At the r²SCAN level, Ca2HgZnS4 [No. 121] shows a volume of 26.5 Å³/atom. At the r²SCAN level, ordered In0.5Al0.5O [No. 166] (no spin) shows a volume of 13.5 Å³/atom. According to HSE, BiO2 [No. 15] has a volume of 14.9 Å³/atom. As measured, BiO2 (C2/c) has a volume of 13.98 Å³/atom (diffraction). According to r²SCAN+rVV10, A15 Ti3Ir [No. 223] has a volume of 15.5 Å³/atom. In experiments on it, the volume is 15.64 Å³/atom (diffraction). At the r²SCAN+rVV10 level, HgSbAs [No. 156] shows a volume of 25.7 Å³/atom. At the r²SCAN level, Zn2Ta2O7 [No. 12] shows a volume of 13.4 Å³/atom. According to r²SCAN+rVV10, Ba3ZnO4 [No. 167] has a volume of 18.4 Å³/atom. At the r²SCAN level, La2Rh4P3 [No. 189] shows a volume of 17.4 Å³/atom.